Simulation summary

scandium gallium nitride (Sc2GaN) (space group P63/mmc) / DFT-PBEsol / enthalpy of formation -1.31 eV per atom
aluminum nitride (AlN), temperature: 500 / DFT-r2SCAN / r2SCAN BTE lattice thermal conductivity along c at 500 K 149.87 W/(m·K)
Ba4CuGaN4 (space group Cmmm), (131) surface / r²SCAN+rVV10 / surface formation energy 0.63 J/m^2
NdB2C (space group P42/mbc) / DFT-r2SCAN / enthalpy of formation -0.49 eV per atom
HgCd3Sb3As2P3 (space group P21) / DFT-HSE06 / theoretical smallest valence-to-conduction band separation at the same k-point 1.35 eV / ρ 5.46 g/cm3 / decomposition energy ΔEd (compound minus competing phases) 49 meV atom⁻¹
hexagonal La2O3 / DFT-r2SCAN / highest zone-centre vibrational wavenumber excluding the longitudinal-optical (LO) shift 441 cm^-1 / Raman shift of the strongest line from 120 to 400 cm⁻¹ 391 cm^-1 / Raman efficiency of the most intense line between 120 and 400 cm⁻¹ 281.7 10⁻⁹ per cm and steradian / area of the dominant Raman band in the 120–400 cm⁻¹ window normalised to the whole-spectrum area 55 % / total Raman scattering efficiency in the 120–400 cm⁻¹ range (excluding LO modes) 442.8 10⁻⁹ per cm and steradian; vs measured: highest zone-centre phonon 408 cm⁻¹ (single crystal, Raman spectroscopy)
Al2Ge4O11 (space group P-1) / DFT-HSE06 / theoretical smallest valence-to-conduction band separation at the same k-point 4.24 eV
NaLiY3Te2Se3 (space group R3m) / r²SCAN+rVV10 / G-modulus 28 GPa / elastic modulus 71 GPa
chalcopyrite BeGeAs2 / DFT-HSE06 / theoretical smallest valence-to-conduction band separation at the same k-point 1.69 eV
LiFe2Ru6Al3 intermetallic (space group Immm) / DFT-r2SCAN / bulk modulus 206 GPa
Mg2Cu2Be15 (space group R-3m), spin-orbit: if heavy / DFT-r2SCAN / electrical resistivity due to phonon scattering at room temperature in the direction of highest conductivity (r²SCAN plus any spin-orbit coupling correction) 15.74 μΩ cm / ρ_max/ρ_min over directions (r2SCAN, SOC-corrected where applicable) 2.04 / ρph(77 K) from Ziman's formula (r2SCAN, with any SOC correction) 1.13 μΩ cm / phonon-limited temperature coefficient of resistivity α (300 K) 0.510 % per K / r2SCAN Drude scattering time τ of electrons at room temperature, including any SOC correction 10.3 fs / Drude plasma frequency from r2SCAN, SOC-corrected where applicable 4.46 eV
MgAlSbTe (space group Pmn21) / r²SCAN+rVV10 / ρ 4.00 g/cm3 / atomization energy per atom 3.32 eV per atom